Calculated properties

C49 ZrSi$_2$, pressurized to 9 GPa / DFT-r2SCAN / lattice constant a 3.627 Å / lattice constant b 14.41 Å / lattice constant c 3.612 Å / density 5.186 g/cm³ / mean distance to the nearest neighbour 2.531 Å / shortest distance from Si to its first shell of neighbours 2.369 Å; vs experimental value: ZrSi2 (Cmcm): a = 3.697, b = 14.74, c = 3.666 Å (powder, Debye-Scherrer X-ray diffraction, on the paper's own axes); ZrSi2 (Cmcm) at ambient pressure: density 4.83 g/cm³
tetragonal TlInTe2 (I4/mcm), at 6 GPa / WC / calculated band gap 0.0 eV; vs experimental value: TlInTe2 (I4/mcm) at ambient pressure: band gap 0.86 eV (indirect)
cubic RhZrSb (F$\bar{4}$3m) / PBEsol+DMFT / largest lasting moment of a d shell in the paramagnet 0.043 μB / largest instantaneous moment of a d shell 1.170 μB
tetragonal ScLuAs$_2$O$_8$ (I$\bar{4}$m2) / DFT-PBEsol (remark: without LO-TO splitting) / highest zone-center phonon frequency 883 cm-1
monoclinic Tl$_4$ICl$_3$ (Cm) / DD-RSH-CAM / calculated band gap 3.2 eV
monoclinic Pb$_2$SSe (C2/m) / DFT (LDA) (remark: doubtful: the gap is so narrow that the bands may be inverted) / mean electron effective mass 0.11 m_e
Au7Rh (Fm-3m) / OFR2 / calculated band gap 0.0 eV
tetragonal Al$_2$Os$_2$LaB (P4/mmm) / optB88-vdW / formation energy -0.5 eV/atom
zinc-blende MgSe (F$\bar{4}$3m), under biaxial strain of -1.5% in the (001) plane / DFT-PBEsol / volume 26 Å³/atom
monoclinic MnAsS$_4$ (C2/m) / rev-vdW-DF2 / density of states within about 0.2 eV of the Fermi level 0.195 states/eV per atom / spin polarisation near the Fermi level -27.43 % / largest spin moment on one atom 2.360 μB
LaHf2Al4 (I4/mmm) / WC / formation energy -0.4 eV/atom
ScReNi4 (F-43m) / MACE-MPA-0 (machine-learned potential) / shear modulus (Hill average) 56.90 GPa / Young's modulus (Hill average) 155.3 GPa / elastic constant C11 265.5 GPa / elastic constant C12 153.8 GPa / elastic constant C44 57.61 GPa / Poisson's ratio (Hill average) 0.364
rhombohedral NbBiSr$_2$O$_6$ (R$\bar{3}$) / MACE-MPA-0 (machine-learned potential) / elastic constant C44 36.00 GPa / Poisson's ratio (Hill average) 0.339 / longitudinal speed of sound in a polycrystal 5.373 km/s / transverse speed of sound in a polycrystal 2.653 km/s / elastic Debye temperature 356.3 K
tetragonal WPbO$_4$ (I4$_1$/a), same cell size and shape as CaWO$_4$ / DFT-HSE06 (remark: without LO-TO splitting) / highest zone-center phonon frequency 969 cm-1; vs experimental value: unstrained WPbO4 (scheelite, I41/a): highest zone-centre phonon 906 cm⁻¹ (300 K, Raman scattering)
monoclinic VRbBr$_6$ (C2/m) / N12 (remark: doubtful) / mean electron effective mass 2.25 m_e
rhombohedral CdCN$_2$ (R$\bar{3}$m) / optB86b-vdW / volume 13 Å³/atom; vs experimental value: volume 13.10 Å³/atom (diffraction)
monoclinic HgZnCd$_3$Se$_4$Te (Cm) / MACE-MPA-0 (machine-learned potential) / transverse speed of sound in a polycrystal 1.591 km/s / elastic Debye temperature 170.8 K
C15 TaV2 (Fd-3m) / HISS / density of states within about 0.2 eV of the Fermi level 1.223 states/eV per atom
SrS2 (Immm) / DFT-HSE06 / calculated smallest direct gap 2.779 eV
trigonal Be$_2$LiNaAs$_2$ (P$\bar{3}$m1) / DFT-PBEsol / static dielectric constant 16
monoclinic V$_2$SrO$_6$ (C2/m) / DFT-r2SCAN / static dielectric constant 22
Hg2V2O7 (C2/m) / DFT-HSE06 / calculated band gap 3.0 eV
trigonal ZnNaRbF$_6$ (P312) / WC (remark: doubtful: a missing or small moment may come from starting with too little spin, or none) / density of states within about 0.2 eV of the Fermi level 1.482 states/eV per atom
cubic Li$_2$RbAs (Fm$\bar{3}$m) / DFT-PBEsol / mean electron effective mass 0.15 m_e